Computed values

PBE gives Zr2CS2 (space group I4/mmm) (remark: doubtful: it includes the strain energy of another functional's geometry) a formation energy of -0.90 eV per atom.
PBE+U gives Mg5Eu9Ni4 (space group P4/mmm) a formation energy of -0.03 eV per atom.
r2SCAN gives CoNi2Cu (space group P2/m) (remark: doubtful: it includes the strain energy of another functional's geometry) a formation energy of 0.09 eV per atom.
PBEsol predicts that Ge2CSe6 (space group C222) has a formation energy of 0.34 eV per atom.
Experimentally, YPd3 (Pm-3m) has a formation enthalpy of -0.8188 eV/atom (direct synthesis calorimetry). r2SCAN+rVV10 predicts that L12 YPd3 has a formation energy of -0.89 eV per atom.
PBEsol gives RhNiCuAl3 (space group Amm2) a formation energy of -0.65 eV per atom.
PBE+U predicts that LiSrMn2F8 (space group I422) has a formation energy of -3.17 eV per atom.
vdW-DF-cx predicts that GaInO3 (space group C2/m) has a formation energy of -1.74 eV per atom.
PET-OMat-S (machine-learned potential) predicts that CoVSi2 (space group P4/mmm) has a formation energy of -0.34 eV per atom.
PBEsol gives Nb3WO8 (space group Cmmm) a formation energy of -2.43 eV per atom.
PBE predicts that MgSc2C2 (space group P-6m2) has a formation energy of 0.10 eV per atom.
r2SCAN predicts that Hg6Sb3As (space group R-3m) has a formation energy of 0.26 eV per atom.
SevenNet-0 (machine-learned potential) predicts that PdNiGeSi (space group Pm) has a formation energy of -0.47 eV per atom.
PBE predicts that Co2PtNiSi4 (space group Pm) (remark: doubtful: it includes the strain energy of another functional's geometry) has a formation energy of -0.56 eV per atom.
optB86b-vdW gives Zn6B2C3O3 (space group Pmm2) (remark: doubtful: it includes the strain energy of another functional's geometry) a formation energy of -0.13 eV per atom.
MACE-MPA-0 (machine-learned potential) predicts that Sr3ZrTiO7 (space group I4mm) has a formation energy of -3.24 eV per atom.
PBEsol predicts that ScAlO3 (space group R32) has a formation energy of -3.30 eV per atom.
r2SCAN predicts that SnGeSeTe (space group Pm) (remark: doubtful: it includes the strain energy of another functional's geometry) has a formation energy of -0.19 eV per atom.
PBEsol predicts that YAlSc8Ga2N12 (space group C2/m) has a formation energy of -1.60 eV per atom.
SevenNet-0 (machine-learned potential) predicts that AlCd2InO5 (space group P63/mmc) has a formation energy of -1.47 eV per atom.
PET-OMat-S (machine-learned potential) gives Pd2GeSi (space group P21) a formation energy of -0.37 eV per atom.
SevenNet-l3i5 (machine-learned potential) gives FeCdSb2S2 (space group Pm) a formation energy of -0.25 eV per atom.
PBE predicts that PtCu (space group P3m1) has a formation energy of -0.10 eV per atom.
LDA gives PbSi4C3Ge2 (space group P3m1) a formation energy of 0.09 eV per atom.
r2SCAN predicts that TaMo (space group Cmmm) has a formation energy of -0.10 eV per atom.
PBE gives Hg2TeS (space group R-3m) a formation energy of -0.29 eV per atom.
PBEsol gives NbMoN2 (space group P-3m1) (P-3m1-ordered, unlike-pair fraction 62%) a formation energy of -0.96 eV per atom.
MACE-MPA-0 (machine-learned potential) predicts that Na2ClI (space group R-3m) has a formation energy of -1.63 eV per atom.
PET-OMAD-S (machine-learned potential) gives CdHgTe2 (space group R3m) a formation energy of -0.25 eV per atom.
PBE+U predicts that LiZnMnF6 (space group P321) has a formation energy of -2.80 eV per atom.
AM05 predicts that MgNi2P (space group Pnma) (remark: doubtful: it includes the strain energy of another functional's geometry) has a formation energy of -0.58 eV per atom.
In the lab, GeTe (R3m) shows a formation enthalpy of -49.6 kJ/mol, or -0.257 eV per atom (at 298 K). PBE predicts that cubic GeTe (space group Fm-3m) has a formation energy of -0.08 eV per atom.